Simulation summary

HSE06+D3(BJ) run on selenious anhydride (SeO2) (P4_2/mbc), (001) biaxial strain, ε = -1% finished: calculated VBM–CBM gap = 5.2 eV
LDA run on HgGa2SnAs4 (mercury gallium tin arsenide) (I-42m) (remark: doubtful: it includes the strain energy of another functional's geometry) finished: formation energy = -0.2 eV per atom
HSE06 run on Fe2Zn2OSe3 (C222), in the unit cell of Fe2Zn2OTe3 (remark: doubtful: it relaxed to a cell whose proportions differ from the given one's by over 8%) finished: calculated VBM–CBM gap = 1.6 eV
r2SCAN run on SrCaN4 (strontium calcium nitride) (C2), uniaxially strained by +1% along [010] finished: electronic density of states near the Fermi level (within about 0.2 eV) = 0.438 states/eV per atom, E_strained − E_unstrained = 0.327 meV per atom, longitudinal stress in uniaxial tension (+) or compression (−) = 0.642 GPa
PBEsol run on BaSrSn2Te4 (barium strontium tin telluride) (P2/m) finished: calculated VBM–CBM gap = 1.1 eV
PET-OMat-S (machine-learned potential) run on titanium(II) oxide (TiO) (P-62m), +4.5% biaxial (0001) strain at constant perpendicular cell length (remark: without LO-TO splitting) finished: highest optical phonon frequency at Γ = 485 1/cm
PET-OMat-S+D3(BJ) (machine-learned potential) run on AuSi2P3 (Imm2) (remark: without LO-TO splitting) finished: highest optical phonon frequency at Γ = 529 1/cm
PBEsol run on CaMg2La intermetallic (Immm) finished: electronic density of states near the Fermi level (within about 0.4 eV) = 0.940 states/eV per atom
vdW-DF3-opt1 run on In2BiSbS2 (Cm), uniaxially strained by -1% along [010] finished: calculated VBM–CBM gap = 0.7 eV
r2SCAN+SOC run on YScGe (yttrium scandium germanide) (P4/nmm) finished: calculated VBM–CBM gap = 0.0 eV
r2SCAN run on PtRh3 intermetallic (Cmmm), in the unit cell of PtPd3 (remark: without LO-TO splitting) finished: highest optical phonon frequency at Γ = 199 1/cm
PET-OMat-S (machine-learned potential) run on Ti7MnGe4 (titanium manganese germanide) (C2/m) finished: B0 = 141 GPa
r2SCAN run on NbGaBr6 (niobium gallium bromide) (R-3) finished: formation energy = -1.0 eV per atom
HSE12 run on CsHHfF6 (P1) finished: lowest q = 0 optical phonon frequency ν_opt (minus sign if imaginary) = 26.59 1/cm
HSE12s run on Co6ZnGaSi4 (cobalt zinc gallium silicide) (P6/mmm) (remark: doubtful) finished: V/N = 15 Å3/atom
LDA run on La2AsTe (R-3m), (11-20) biaxial strain, ε = -0.5% finished: V/N = 30 Å3/atom
BEEF-vdW run on HfZrCSb (P6_3mc) finished: formation energy = -0.8 eV per atom
PBEsol run on CoNi7 intermetallic (Cmmm) (remark: doubtful: it relaxed to a cell whose proportions differ from the given one's by over 8%) finished: total magnetic moment per atom = 0.8 μ_B/atom
r2SCAN run on Ba2Ag5LaSe5S (Cm) finished: average nearest-neighbor distance at the 6-coordinate La site = 2.995 Å
PBEsol run on MgGa3O (Pm-3m) finished: formation energy = -0.2 eV per atom
r2SCAN run on Mn2Fe2Ni intermetallic (I4mm) finished: formation energy = 0.0 eV per atom
r2SCAN run on NiAg3 intermetallic (C2/m) finished: electronic density of states near the Fermi level (within about 0.4 eV) = 0.615 states/eV per atom, highest Γ-point phonon frequency of the simulation cell = 226.1 1/cm, highest spin magnetic moment among all atomic sites = 0.542 μ_B
r2SCAN run on InGa2Al3Sb6 (indium gallium aluminum antimonide) (Pmm2) finished: harmonic mean of the directional hole effective masses = 0.246 m₀
SCAN run on Cu2AsTe (P-6m2), on the lattice of Pd2AsTe finished: electronic density of states near the Fermi level (within about 0.2 eV) = 0.530 states/eV per atom, mean magnitude of the group velocity on the Fermi surface = 7.198 10⁵ m/s
PBEsol run on BaSrSnO4 (barium strontium tin oxide) (Cmcm) finished: calculated smallest direct gap = 2.817 eV
HSE06 run on Lu3Y2GaN6 (lutetium yttrium gallium nitride) (P-6m2), in the unit cell of Sc3Y2GaN6 finished: calculated VBM–CBM gap = 2.0 eV
r2SCAN run on CGe2Si5 (P3m1) finished: V/N = 18 Å3/atom
EV93 run on Na2LiTaS4 (P-42m) (remark: doubtful) finished: harmonic mean of the directional hole effective masses = 4.021 m₀
HSE06 run on Li2Al2Se3Te (C2) finished: calculated smallest direct gap = 3.543 eV
PET-OMAD-S+D3(BJ) (machine-learned potential) run on cubic perovskite rubidium magnesium trichloride finished: V/N = 24 Å3/atom; vs experimental value: RbMgCl3 (P63/mmc): volume = 25.54 Å³/atom (diffraction)
r2SCAN run on Cs4Au2HCl (P2/m) (remark: doubtful) finished: harmonic mean of the directional hole effective masses = 0.945 m₀
LDA+U run on Sr2ZrTiO6 (strontium zirconium titanium oxide) (C2/m), (001) biaxial strain, ε = -0.8% finished: calculated VBM–CBM gap = 2.8 eV